DFT results

crystal, symmetry, case, method, remark, result, experiment
PtSi₄, Ccce, -, PBEsol, -, volume per atom 15.2 Å^3/atom, -
CdI2-type HfTe₂, -, -2.4% biaxial strain in the (0001) plane, r²SCAN+D3(BJ), -, lattice strain Δd/d_0 of the (0001) planes 1.134 %, -
MnAu₂Sn, Fm-3m, -1.5% uniaxial strain along [111], MACE-MPA-0 (machine-learned potential), -, "elastic strain energy 0.758 meV atom⁻¹; uniaxial stress (+ tensile, − compressive) -0.915 GPa", -
YCuF₆, R-3, -, HSE06, doubtful: it relaxed to a cell whose proportions differ from the given one's by over 8%, volume per atom 15.2 Å^3/atom, -
AgVO₃, R-3, -, r2SCAN, -, unit-cell edge length a 5.030 Å; cell parameter along the c axis 16.25 Å; D_calc 5.787 g/cm^3; mean nearest-neighbour distance 1.870 Å, "AgVO3 (orthorhombic): density 5200 kg/m³, or 5.2 g/cm³"
SrNbNO₂, P4/mmm, -, r2SCAN, -, formation enthalpy -2.53 eV per atom, -
BaLaTi₂N₅, P4/mmm, +1% uniaxial strain along [001], PBEsol, -, reflectance (589 nm) 28.61 %; index of refraction n for 589 nm light 2.933; imaginary refractive index (589 nm) 0.982; index of refraction n for 193 nm light 2.028; imaginary refractive index (193 nm) 1.221, -
Na3K3Zn2NiO6, P31m, -, r2SCAN, "doubtful: the average over energy may be far from the value at the Fermi level itself, and can even change the other way", DOS within ~0.4 eV of E_F 0.285 states/eV per atom, -
Mn₂IrCo₂PdGa₂, P-4m2, at 2 GPa, PBEsol, -, net magnetization 1.13 μB per atom, -
PtMn, P4/mmm, +3% biaxial strain in the (100) plane, r2SCAN, -, volume per atom 15.4 Å^3/atom, unstrained PtMn (P4/mmm): volume 14.66 Å³/atom (diffraction)
ScMn₂Ga₄, I4/mmm, -, vdW-DF-cx, doubtful: it includes the strain energy of another functional's geometry, formation enthalpy -0.29 eV per atom, -
y-Y₂Si₂O₇, -, "+1% biaxial strain in the (010) plane, other dimensions held", HSE06, -, calculated smallest valence-to-conduction band gap at the same k-point 7.096 eV, -
BSiPN₄, R3, -, PET-OMat-S (machine-learned potential), -, volume per atom 11.9 Å^3/atom, -
BaCaZn₂Sn₂, Imm2, at 4 GPa, optPBE-vdW, -, DOS within ~0.4 eV of E_F 0.301 states/eV per atom, -
CoAl₄Cu₃, P3m1, -, EAM (force field), doubtful: it relaxed to a cell whose proportions differ from the given one's by over 8%, "C44 23.56 GPa; Voigt-Reuss-Hill Poisson ratio ν_VRH 0.356; speed of sound (longitudinal, polycrystalline) 4.792 km/s; transverse wave speed c_T in a polycrystalline solid 2.265 km/s; elastic-constant Debye temperature T_D 313.5 K", -
In2ZrC, P63/mmc, -, r2SCAN, -, "C33 175.0 GPa; C44 25.24 GPa; Voigt-Reuss-Hill Poisson ratio ν_VRH 0.339; speed of sound (longitudinal, polycrystalline) 4.390 km/s; transverse wave speed c_T in a polycrystalline solid 2.167 km/s; elastic-constant Debye temperature T_D 272.3 K", -
Mg₂Hg₅STe₆, Cm, -, PET-MAD-S 1.6 (machine-learned potential), -, minimum optical phonon frequency ω_min at the Γ point (imaginary modes negative) 17.26 cm⁻¹, -
Mg₂RuPdZn, Imm2, -, r2SCAN, -, formation enthalpy -0.17 eV per atom, -
C₆H₃I₂NSe₃, P-1, -, LDA, doubtful, m_h* (harmonic average over directions) 2.001 mₑ, -
CoGe₂, C2/m, -, r2SCAN, -, D_calc 7.933 g/cm^3; mean nearest-neighbour distance 2.392 Å; unit-cell edge length a 8.313 Å; lattice constant b 3.394 Å; cell parameter along the c axis 7.012 Å; conventional unit-cell parameter β 120.2 degrees, CoGe2 (face-centered orthorhombic): density 7.5 g/cm³
HgZn3S2Se2, R3m, +2% biaxial strain in the (0001) plane, HSE06, -, calculated smallest valence-to-conduction band gap at the same k-point 1.193 eV; elastic strain energy 6.100 meV atom⁻¹; average in-plane stress (tensile positive) 2.215 GPa, -
Cs₂RbLaF₆, Fm-3m, -, SOGGA, -, formation enthalpy -3.22 eV per atom, -
Mg₅Co₆Al, Immm, -, r2SCAN, -, D_calc 4.855 g/cm^3; mean nearest-neighbour distance 2.450 Å; unit-cell edge length a 4.467 Å; lattice constant b 5.797 Å; cell parameter along the c axis 13.27 Å; average distance from the Co site to its first coordination shell 2.766 Å, -
YRu, Pm-3m, -2.25% uniaxial strain along [111], r2SCAN, -, "DOS within ~0.2 eV of E_F 0.659 states/eV per atom; average Fermi velocity 6.905 10⁵ m/s; elastic strain energy 2.825 meV atom⁻¹; uniaxial stress (+ tensile, − compressive) -2.304 GPa", -